Calculated properties

r2SCAN run on LaAgGa2Al (I-4m2) finished: volume = 20.4 A^3/atom
r2SCAN+D3(BJ) run on C8H6N2S6 (P21/c), at 2 GPa finished: volume = 12.0 A^3/atom [observed: C8H6N2S6 (P21/c) at ambient pressure: volume = 13.60 Å³/atom (150 K, diffraction)]
PET-OMat-S (machine-learned potential) run on Cu5Ni7 (P3m1) finished: volume = 11.2 A^3/atom
PET-OMat-S (machine-learned potential) run on GaAl2BN4 (Imm2) finished: volume = 10.4 A^3/atom
PBEsol run on Co4MoNb5 (P4/mmm, No. 123), (001)-plane biaxial strain: -0.5% finished: volume = 14.2 A^3/atom
PET-OMAD-S (machine-learned potential) run on GaTa3C2 (P6_3/mmc, No. 194) finished: volume = 13.0 A^3/atom
PBEsol run on NpSb2 (P4/nmm, No. 129) (remark: not the ground state) finished: volume = 25.7 A^3/atom
rVV10 run on NbZrSe3Te (Pm, No. 6), (001)-plane biaxial strain: -3% finished: volume = 24.4 A^3/atom